| formula | space group | theory | volume [Å³ per atom] | measured |
|---|---|---|---|---|
| Pb₃Sn₂S₃Se₂ | No. 107 | r2SCAN | 27 | - |
| LiO (lithium peroxide) | No. 136 | HSE06 | 10 | LiO (P63/mmc): volume = 8.37 Å³/atom (diffraction) |